DFT results

According to DFT (LDA), BiTeCl in P63mc (+4.5% biaxial strain in the (0001) plane) has a calculated Eg of 0.8 eV. Measurements on BiTeCl (P63mc) find a band gap of 0.77 eV (an absorption edge that doping may raise slightly, at 5 K, by infrared transmission, on thin flakes).
According to DFT-PBEsol, As1 F1 Mg1 Zn1 in P-6m2, no. 187 has a formation energy per atom of -1.2 eV per atom.
At the PET-MAD-S 1.6+D3(BJ) (machine-learned potential) level, t-hafnium dioxide ((001) in-plane biaxial strain of -1.5%) shows an average volume per atom of 11 Å³ per atom. Experiment gives unstrained HfO2 (P21/c) a volume of 11.53 Å³/atom (diffraction).
According to DFT-PBE, NaCu3Ru2S6 in C2/m (+1.12% shear strain between [100] and [010]) has a density of states within about 0.4 eV of the Fermi energy of 0.523 states/eV per atom, an energy relative to the unstrained structure of 0.070 meV per atom and a shear component of the stress tensor of 0.129 GPa.